{"compound": "tetragonal ZnBeSe₂", "space_group": "I-42d, tetragonal", "method": "an optimally tuned hybrid with spin-orbit coupling", "computed energy gap [eV]": 4.0}
{"compound": "orthorhombic TiHgB", "space_group": "Cmcm, orthorhombic", "method": "GGA-PBE", "density ρ [g/cc]": 9.87, "signed distance to the hull of all other phases (positive above) [meV per atom]": 107, "E_coh [eV per atom]": 4.36, "D(E_F) [per eV per atom]": 0.40}
{"compound": "tetragonal BaPtSc₂O₅", "space_group": "P4/mbm, tetragonal", "method": "HSE", "computed E_g^dir [eV]": 3.97}
{"compound": "cubic CsMnCl₃", "space_group": "Pm-3m, cubic", "method": "r2SCAN+U", "average volume per atom [Å3/atom]": 27, "lab value": "CsMnCl3 (R3m): volume = 28.11 Å³/atom (diffraction)"}
{"compound": "tetragonal AuCd", "space_group": "P4/m, tetragonal", "system": "spin polarisation off", "method": "r²SCAN", "density ρ [g/cc]": 13.63, "E_coh [eV per atom]": 2.46, "D(E_F) [per eV per atom]": 0.22, "lab value": "AuCd (trigonal, P31m): density = 14.02 g/cm³ (298 K, X-ray density, X-ray diffraction)"}
{"compound": "rhombohedral Tl₂HgZnF₆", "space_group": "R-3, rhombohedral", "method": "HSE", "computed energy gap [eV]": 4.5}
{"compound": "cubic Li₂AlSi", "space_group": "F-43m, cubic", "method": "GGA-PBE", "average volume per atom [Å3/atom]": 15}
{"compound": "BaS2", "space_group": "P63/mmc", "method": "HSE06+D3", "computed energy gap [eV]": 3.1, "lab value": "BaS2 (C2/c): band gap = 2.72 eV (nanostructure, diffuse reflectance)"}
{"compound": "tetragonal La₂MnAlO₆", "space_group": "I4/m, tetragonal", "method": "GGA-PBE", "formation energy [eV per atom]": -2.9}
{"compound": "cubic LiHfIrSn", "space_group": "F-43m, cubic", "method": "r²SCAN", "density ρ [g/cc]": 12.43, "signed distance to the hull of all other phases (positive above) [meV per atom]": -100, "E_coh [eV per atom]": 5.39}
{"compound": "orthorhombic ThRhGe", "space_group": "Pnma, orthorhombic", "method": "r²SCAN", "density ρ [g/cc]": 11.09, "E_coh [eV per atom]": 6.04, "D(E_F) [per eV per atom]": 0.637}
{"compound": "CaTa2O6", "space_group": "P4/mmm", "method": "r²SCAN", "average volume per atom [Å3/atom]": 13, "lab value": "CaTa2O6 (Pnma): volume = 12.41 Å³/atom (diffraction)"}
{"compound": "Cu(OH)F", "space_group": "Pna21", "method": "PBE0", "computed energy gap [eV]": 4.9}
{"compound": "cubic Ag₃NbSe₄", "space_group": "P-43m, cubic", "method": "r2SCAN+rVV10", "band-edge d-orbital character (lesser of donor at the valence edge and acceptor at the conduction edge) [%]": 24}
{"compound": "Fe6AlSi", "space_group": "P4/mmm", "method": "GGA-PBE", "maximum local magnetic moment [Bohr magnetons]": 2.52, "μ_0M_s [T]": 1.40, "modulus of the electron spin polarization P(E_F) [%]": 37, "magnetic energy difference ΔE = E_other − E_FM (lowest-energy other order) [meV per magnetic atom]": 36, "lab value": "Fe3Al0.5Si0.5 (alloy, Fm-3m): saturation moment per atom = 1.18 μB (spontaneous magnetisation at 300 K, vibrating sample magnetometer)"}
{"compound": "nowackiite (Cu₆Zn₃As₄S₁₂)", "method": "HSE", "computed E_g^dir [eV]": 1.79}
{"compound": "KCd4As3", "space_group": "R-3m", "method": "r²SCAN", "bulk modulus B [GPa]": 39}
{"compound": "orthorhombic AgGaBr₄", "space_group": "C222₁, orthorhombic", "method": "r²SCAN", "average volume per atom [Å3/atom]": 33}
{"compound": "monoclinic Np₃Ir₃Ga₈", "space_group": "C2/m, monoclinic", "method": "r²SCAN", "magnetic moment [Bohr magnetons per atom]": 0.0}
{"compound": "monoclinic TlP₆Cl", "space_group": "Cm, monoclinic", "method": "r2SCAN+rVV10", "formation energy [eV per atom]": -0.2}
{"compound": "rhombohedral NaLaTc₂O₆", "space_group": "R32, rhombohedral", "method": "r²SCAN", "density ρ [g/cc]": 6.31, "signed distance to the hull of all other phases (positive above) [meV per atom]": -28, "E_coh [eV per atom]": 5.75}
{"compound": "orthorhombic Mg₂MnN₃", "space_group": "Cmc2₁, orthorhombic", "method": "HSE", "computed E_g^dir [eV]": 1.85}
{"compound": "monoclinic Rb₅Ca₂Y₅Se₁₂", "space_group": "Pm, monoclinic", "method": "r2SCAN+rVV10", "mass fraction released as Se in the first step [%]": 41.6}
{"compound": "LaPd3Al2", "space_group": "P6/mmm", "method": "r²SCAN", "magnetic moment [Bohr magnetons per atom]": 0.0}